Simulation summary

1. ErPdSi in No. 59: DFT-r2SCAN volume 18.2 Å³ per atom
2. PrAuGa2 in No. 166: DFT-r2SCAN volume 20.3 Å³ per atom
3. Hf3Te4 in C2/m: r2SCAN+rVV10 volume 26.2 Å³ per atom
4. Sc5Bi4Se in No. 166: r2SCAN+rVV10 volume 25.4 Å³ per atom
5. YPd6Si4 in No. 187: DFT-r2SCAN volume 15.3 Å³ per atom
6. Ca4Sn2O in No. 141: r2SCAN+rVV10 volume 23.9 Å³ per atom
7. Ho2GaSi in No. 11: DFT-r2SCAN volume 22.2 Å³ per atom
8. CuGeAsTe in Pca21: r2SCAN+rVV10 volume 23.9 Å³ per atom
9. Tl3(CO3)F in P63/m: r2SCAN+rVV10 volume 17.6 Å³ per atom [experimental value: Tl3(CO3)F (P21/m): volume 18.27 Å³/atom (diffraction)]
10. Ag2HgGeTe2S2 in C2: DFT-r2SCAN volume 27.1 Å³ per atom
11. FeAl3 in No. 136: r2SCAN+rVV10 volume 15.2 Å³ per atom
12. Zr2H3 in No. 132: DFT-r2SCAN volume 10.9 Å³ per atom
13. V3MoO6 in No. 146: DFT-HSE06 volume 10.4 Å³ per atom
14. Mn3Pd5 in No. 65: DFT-PBEsol volume 14.1 Å³ per atom
15. Mg16Sn15O45(NO3) in No. 146: r2SCANh volume 11.1 Å³ per atom
16. CrSi23O48 in No. 5: DFT-r2SCAN volume 12.7 Å³ per atom
17. Ti3InO in No. 63, spin polarization neglected: DFT-r2SCAN volume 14.9 Å³ per atom
18. Bi3InTe6 in No. 166: r2SCAN+rVV10 volume 34.2 Å³ per atom
19. BaThV2O8 in No. 119: DFT-r2SCAN volume 15.7 Å³ per atom
20. La3AlC3 in No. 51: DFT-r2SCAN volume 22.0 Å³ per atom
21. Ga16Ge8OS7 in I-4: r2SCANh volume 21.2 Å³ per atom
22. TaNiB2 in No. 62: r2SCAN+rVV10 volume 9.4 Å³ per atom [experimental value: volume 9.58 Å³/atom (diffraction)]
23. NaFeAs2O7 in P21/c: r2SCAN+U volume 12.9 Å³ per atom
24. Sc3Al5O12 in No. 230: DFT-HSE06 volume 9.9 Å³ per atom